Calculated properties

Ti6RuTeSe (space group P-6) | r2SCAN meta-GGA | density of states within about 0.2 eV of the Fermi energy 0.942 states/eV per atom
Ti2Fe3Co2 (space group Cm) | DFT (PBEsol) (remark: doubtful) | density of states within about 0.2 eV of the Fermi energy 1.041 states/eV per atom | spin polarization around the Fermi energy -25.69 % | largest on-site spin moment 2.208 Bohr magnetons
MnGe (space group Pm-3m) | DFT (PBEsol) | density of states within about 0.2 eV of the Fermi energy 0.995 states/eV per atom | ⟨v_F⟩ 2.809 10⁵ m/s | spin polarization around the Fermi energy -71.90 % | largest on-site spin moment 0.908 Bohr magnetons; vs experimental value: MnGe (B20 cubic, P213): ordered moment 1.83 μB (for Mn, 10 K, neutron powder diffraction)
Ta2P3 (space group C2/m) | r2SCAN+rVV10 | density of states within about 0.2 eV of the Fermi energy 0.456 states/eV per atom
NpP (space group Fm-3m) | r2SCAN-L | density of states within about 0.2 eV of the Fermi energy 1.397 states/eV per atom | ⟨v_F⟩ 1.341 10⁵ m/s | spin polarization around the Fermi energy 80.09 % | largest on-site spin moment 3.630 Bohr magnetons; vs experimental value: ordered moment 1.8 μB (NaCl type, for Np, smaller of two moments in 3+3- structure)
La2Cu3Al4Ge (space group P-4m2), on the lattice of La2Au3Al4Ge | mBEEF | density of states within about 0.2 eV of the Fermi energy 0.412 states/eV per atom
Ti2WRuN4 (space group P-6m2) | LAK | density of states within about 0.2 eV of the Fermi energy 0.529 states/eV per atom
TiVO4 (space group I-4m2), +1.5% biaxial strain in the (001) plane, other dimensions held | r2SCAN meta-GGA | density of states within about 0.2 eV of the Fermi energy 0.555 states/eV per atom | spin polarization around the Fermi energy 99.99 % | largest on-site spin moment 1.060 Bohr magnetons | elastic strain energy 7.447 meV atom⁻¹ | avg. in-plane stress (+ = tension) 7.327 GPa